Simulation summary

In3Ga5Se6S2 (space group P3m1), +2% biaxial strain in the (0001) plane / r2SCAN+D3(BJ) / lattice strain perpendicular to the (0001) planes -1.156 %
B2 CoFe (space group Pm-3m), -3.6% biaxial strain in the (001) plane / PBE / mean atomic volume 11.3 Å³/atom; vs observed: unstrained CoFe (Pm-3m): volume = 11.66 Å³/atom (diffraction)
Cu6 Ni1 Pt1 (space group Fm-3m, #225) / PBE / formation energy -0.05 eV/atom
ZrCoP (space group F-43m) / PBE / density 6.493 g/cc / mean nearest-neighbour distance 2.469 Å / a-axis lattice constant 5.701 Å / average of the 4 shortest interatomic distances from the P site 2.469 Å
Ga1 Se1 Te1 Tl1 (space group P-6m2, #187), (0001) biaxial strain, ε = -3% / PBE+D3(BJ) / lattice strain perpendicular to the (0001) planes 2.322 %
ordered Al0.75Ga0.25N (space group Pm-3m, #221) / PBEsol / static dielectric constant ε_0 23.2
B6 Co1 Mo9 (space group I4/m, #87) / PBE / largest on-site spin moment 0.000 μ_B
FeSi-type RuSi (space group P213, #198) / PBEsol (remark: without LO-TO splitting) / ω_max(Γ) 445 cm⁻¹
ZrTi3O8 (space group Cm), +2.4% biaxial strain in the (100) plane / GFN1-xTB (tight binding) / mean atomic volume 11.6 Å³/atom
B3 Fe1 Ni3 (space group Cc, #9), (001) biaxial strain, ε = +1.6% / PBE / mean density of states in a window of roughly ±0.4 eV centred on E_F 0.595 states/eV per atom / spin polarization P close to the Fermi level -18.49 % / largest on-site spin moment 1.276 μ_B / strain-induced change in total energy 5.712 meV/atom / mean in-plane stress (negative in compression) 6.559 GPa
ordered In0.75Ga0.25Se (space group P3m1, #156), under uniaxial strain of +1% in the [11-20] direction / HSE06@PBE / calculated band gap 0.88 eV
Fe2 Mn2 Ni3 Pd1 (space group Pmmm, #47) / AM05 / mean density of states in a window of roughly ±0.2 eV centred on E_F 1.097 states/eV per atom / spin polarization P close to the Fermi level -46.40 % / largest on-site spin moment 3.226 μ_B
Lu1 O6 Pb2 Ta1 (space group R3, #146) / LDA (remark: doubtful: it includes the strain energy of another functional's geometry) / formation energy -2.54 eV/atom
Ga2 N1 P1 (space group Cm, #8), under uniaxial strain of +1.5% in the [001] direction / PBE+D3(BJ) / mean atomic volume 15.8 Å³/atom
Mo1 S1 Se1, two-dimensional structure / PBE (remark: doubtful) / electron affinity χ 4.53 eV
Na2MoO3 (space group C2/m) / PET-OMat-S (machine-learned potential) (remark: doubtful: it relaxed to a cell whose proportions differ from the given one's by over 8%; without LO-TO splitting) / ω_max(Γ) 528 cm⁻¹
Cl2 Na1 Tl1 (space group R-3m, #166), fixed KNaCl2 cell / HSE06@PBE / calculated lowest direct band-gap energy E_dir 4.293 eV
Ge1 Mg2 O6 Sn1 (space group R3, #146) / LDA / density 5.472 g/cc / mean nearest-neighbour distance 1.940 Å / a-axis lattice constant 5.079 Å / c lattice constant 13.69 Å / d_avg (Mg site to first-shell neighbours) 2.059 Å
C1 Hf1 N2 V2 (space group I4/mmm, #139) / PBEsol (remark: without LO-TO splitting) / ω_max(Γ) 712 cm⁻¹
I1 N1 Ti1, two-dimensional structure, +2% uniaxial strain along the shortest lattice vector / PBEsol / calculated band gap 0.00 eV
K1 O3 Sb1 (space group Pnma, #62), (100) biaxial strain, ε = -2.4% / PET-OMAD-S (machine-learned potential) (remark: doubtful) / strain-induced change in total energy 15.70 meV/atom / mean in-plane stress (negative in compression) -8.680 GPa
ordered Ge0.5Si0.5O2 (space group P-421m, #113), (100) biaxial strain, ε = +2.4% / PBEsol / direction-averaged hole mass m_h (harmonic mean) 1.391 m₀ / mean in-plane stress (negative in compression) 11.34 GPa
ordered Hf0.5Zr0.5N (space group P-6m2, #187) / PBE (remark: doubtful) / mean magnitude of the group velocity on the Fermi surface 4.643 10⁵ m/s
zinc-blende ZnSe (space group F-43m) / PBEsol+D3 (remark: without LO-TO splitting) / ω_max(Γ) 221 cm⁻¹; vs observed: highest zone-centre phonon = 205 cm⁻¹ (zinc blende, powder, 300 K, Raman scattering)